DFT results

LuTl2InCl6 in R3 / GGA-PBEsol (remark: doubtful) / lattice parameter c 19.07 Å
LiIrS2 in P-3m1 / r²SCAN (remark: doubtful: two programs disagree under PBEsol) / lattice parameter c 5.594 Å
MgBiO3 in R-3, +2% isotropic strain within the (10-10) plane / HSE / lattice parameter c 15.26 Å / crystal density 6.832 g/cm3 / ⟨dNN⟩ 2.086 Å / shortest Bi nearest-neighbour distance 2.118 Å / d_max from Bi to its first coordination shell 2.375 Å / (10-10) out-of-plane strain -1.330 %
delafossite AgInO2, +0.8% isotropic strain within the (11-20) plane / GGA-PBEsol / lattice parameter c 18.97 Å / crystal density 7.161 g/cm3 / ⟨dNN⟩ 2.101 Å / shortest Ag nearest-neighbour distance 2.074 Å / d_max from Ag to its first coordination shell 2.074 Å / (11-20) out-of-plane strain -0.739 %; vs experimental value: unstrained AgInO2 (3-layer polytype, R-3m): a = 3.277, c = 18.887 Å (powder XRD)